| Formula | Space group | System | Theory | Remark | Result | observed |
|---|---|---|---|---|---|---|
| La2CoZrO6 | No. 123 | in the unit cell of La2CoTiO6 | DFT (PBEsol) | - | mean nearest-neighbor separation 2.018 angstrom; average Zr-site bond length (6 nearest neighbors) 1.954 angstrom | - |
| CuSnO2 | - | freestanding sheet, uniaxial ε = +1% along the shortest lattice translation | PBE+D3(BJ) | doubtful | N(E) within ~0.2 eV of EF 0.242 states/eV per atom | - |
| InAlSb2 | No. 31 | - | DFT (PBEsol) | - | mean atomic volume 31.6 Å³ per atom | - |
| Cd3STe2 | No. 8 | -1.2% isotropic strain within the (001) plane | PET-OMAD-S (machine-learned potential) | - | mean atomic volume 30.4 Å³ per atom | - |
| Ga3PBi2 | No. 44 | - | r2SCAN meta-GGA | - | mean atomic volume 27.5 Å³ per atom | - |
| awaruite (Ni3Fe) | - | - | r2SCAN meta-GGA | - | N(E) within ~0.2 eV of EF 0.573 states/eV per atom; avg. Fermi velocity vF 3.993 10⁵ m/s; spin polarization around the Fermi energy -54.10 %; G_Hill 108.0 GPa; VRH Young's modulus 277.0 GPa; elastic stiffness constant C11 302.0 GPa | C11 246 GPa (298 K) |
| TaNb2VO10 | No. 38 | -1% isotropic strain within the (100) plane | PET-OMat-S (machine-learned potential) | - | mean atomic volume 16.7 Å³ per atom | - |
| Ga4AlNP4 | R3m | - | PET-OMat-S (machine-learned potential) | - | E_f -0.39 eV/atom | - |
| CoNi2Cu | No. 12 | +2% isotropic strain within the (001) plane | DFT (PBE) | - | total magnetic moment per atom 0.69 μB/atom | - |
| Ga4SeS3 | P3m1 | - | DFT (PBE) | - | direction-averaged hole mass mh (harmonic mean) 0.352 m_0 | - |
| WMoSe4 | No. 187 | - | r2SCAN meta-GGA | - | calculated E_gap 0.90 eV | Mo0.5W0.5Se2 (monolayer, P63/mmc): optical gap 1.65 eV (monolayer, 12 K, photoluminescence) |
| Ti3MoSi4 | Pm | +3% uniaxial strain along [010] | r2SCAN meta-GGA | - | N(E) within ~0.2 eV of EF 0.616 states/eV per atom | - |
| Ba2AlTaO6 (barium aluminum tantalate) | No. 123 | in the unit cell of Sr2AlTaO6 | DFT (PBEsol) | - | mean nearest-neighbor separation 2.091 angstrom; average Ba-site bond length (12 nearest neighbors) 2.771 angstrom | - |
| LuF3 (lutetium(III) fluoride) | No. 164 | uniaxially strained by -3.6% along [0001], zero transverse strain | GW (G₀W₀@PBE) | doubtful | calculated smallest direct gap 7.251 eV | - |
| Fe2Ni | No. 164 | - | DFT (PBE) | - | total magnetic moment per atom 1.94 μB/atom | - |
| MoTe2 (molybdenum(IV) telluride) | - | freestanding sheet, -1% equibiaxial in-plane strain | MS2 | - | direction-averaged hole mass mh (harmonic mean) 0.719 m_0; strain energy per atom 2.555 meV atom⁻¹; mean in-plane stress (σxx + σyy)/2 (negative in compression) -1.176 N/m | - |